alpha-MnTe (P63/mmc): theory against experiment

Lattice constant a: calculated: GGA-PBE 4.1 Å | experiment: 4.193 Å (300 K, diffraction)
Lattice thermal conductivity at 300 K: calculated: r²SCAN+rVV10 2.2 W/(m K) | experiment: 0.013 W/(cm K), or 1.3 W/(m K) (thermal conductivity, 298 K, stoichiometric)
Direct gap: calculated: GGA-PBE 0.70 eV; GW (G0W0@r²SCAN) 1.93 eV; r2SCAN meta-GGA 1.34 eV; MS2 0.89 eV; r²SCAN+U 2.00 eV; SCAN 1.05 eV; RPBE 0.58 eV; HSE06 hybrid DFT 2.14 eV; r²SCAN+rVV10 1.28 eV | experiment: 1.3 eV (smallest direct gap, NiAs type, approximate)
Curie-Weiss temperature: calculated: r2SCAN meta-GGA -604 K | experiment: -715 K
Longitudinal speed of sound: calculated: r2SCAN meta-GGA 3.76 km/s; r²SCAN+rVV10 3.82 km/s | experiment: 3.32 km/s (hexagonal, 306 K, in 40 kOe magnetic field)
Electronic dielectric constant: calculated: r²SCAN shifted to the HSE06 gap 10.7; r²SCAN+rVV10 shifted to the HSE06 gap 11; PBEsol+U 12.2; HSE06 hybrid DFT 10.9 | experiment: 11.5 (hexagonal, single crystal, 300 K, unpolarised light, Kramers-Kronig of IR reflectance)
Cohesive energy: calculated: r²SCAN+rVV10 3.54 eV/atom; r2SCAN meta-GGA 3.31 eV/atom; GGA-PBE 3.28 eV/atom | experiment: 585 kJ/mol, or 3.03 eV per atom (heats of formation)
Debye temperature: calculated: r2SCAN meta-GGA 230 K; r²SCAN+rVV10 238 K | experiment: 160 K (hexagonal); 166 K (calorimetric, from heat capacity at 80 to 100 K)